Task: estimate the r2SCAN result for Rh₆CuNiAl₄ in I4/mmm, tetragonal ((100) biaxial strain, ε = -2.25%).
Answer: calculated band gap 0.00 eV

Q: What does PBE0 give for Be₂Zn₃S₂Se₃ in R3m, rhombohedral?
A: The calculated band gap is 3.72 eV.

Task: estimate the MN12-SX result for Ga5AlP5As in P3m1.
Answer: calculated band gap 1.97 eV

Q: What does HSE06 give for epsilon-Mn₄N (at p = 3 GPa)?
A: The calculated band gap is 0.00 eV.

Q: What does PBEsol give for VP in I4₁md, tetragonal (lattice parameters set to WP values)?
A: The calculated band gap is 0.00 eV.

Task: estimate the HSE06+D3(BJ) result for LiSeO₃F in C2/m, monoclinic.
Answer: calculated band gap 6.11 eV

Q: What does DD-RSH-CAM give for Ca₄H₆BrCl in C2/m, monoclinic?
A: The calculated band gap is 3.50 eV.

Q: What does HSE06 give for Ca₄Sc₄Ga₂O₁₃ in I4̄2m, tetragonal?
A: The calculated band gap is 5.00 eV.

Task: estimate the rVV10 result for BiF₃ in Cmcm, orthorhombic.
Answer: calculated band gap 4.62 eV

Q: What does AM05 give for ordered MgS₀.₅Te₀.₅ in R3m, rhombohedral?
A: The calculated band gap is 1.54 eV.

Q: What does PBEsol give for SiC in P3m1, trigonal (uniaxial strain ∥ [112̄0]: +1.5%)?
A: The calculated band gap is 1.48 eV.
Measurements on unstrained SiC (4H, P63mc) find a band gap of 3.23 eV (indirect).

Q: What does DSH give for ordered Cs₀.₂Rb₀.₂Li₀.₆Br in Cm, monoclinic?
A: The calculated band gap is 7.30 eV.

Q: What does v2-sregTM give for ScPdP in F4̄3m, cubic (lattice parameters set to ScPdAs values)?
A: The calculated band gap is 0.53 eV.

Q: What does r2SCAN give for Ru4CuAl5 in P4/mmm?
A: The calculated band gap is 0.00 eV.

Q: What does HSE06 give for BSiPN₄ in R3, rhombohedral?
A: The calculated band gap is 5.67 eV.

Q: What does PBEsol give for ZnSnPAs in R3m (remark: doubtful: the gap is so narrow that the bands may be crossed or inverted)?
A: The calculated band gap is 0.02 eV.

Q: What does r2SCAN give for SrTaN₂ in R3̄m, rhombohedral (lattice parameters set to CaTaN₂ values)?
A: The calculated band gap is 0.00 eV.

Task: estimate the HSE06 result for Cs₂SF₄Cl₂ in I4/m, tetragonal.
Answer: calculated band gap 3.15 eV

Q: What does r2SCAN give for vacancy-ordered double perovskite Rb₂SnCl₆ (+2% strain along [001], no Poisson relaxation)?
A: The calculated band gap is 3.03 eV.
When unstrained Rb2SnCl6 (Fm-3m) is measured, the optical gap is 4.42 eV (powder, diffuse reflectance).

Task: estimate the TASK result for ordered PbSe₀.₂Te₀.₈ in C2/m, monoclinic ((010) biaxial strain, ε = +1%).
Answer: calculated band gap 1.58 eV

Q: What does B3LYP give for Ag₂ZnSiSTe₃ in Cm, monoclinic?
A: The calculated band gap is 1.08 eV.

Task: estimate the HSE06 result for RuIn₃ in P4₂/mnm, tetragonal.
Answer: calculated band gap 0.54 eV

Q: What does r2SCAN+D4 give for Mg₃Zn₃SSe₂Te₃ in Pm, monoclinic?
A: The calculated band gap is 1.88 eV.

Q: What does r2SCAN give for Ta3HfC4 in Pmmm (on the lattice of Ta3TiC4)?
A: The calculated band gap is 0.00 eV.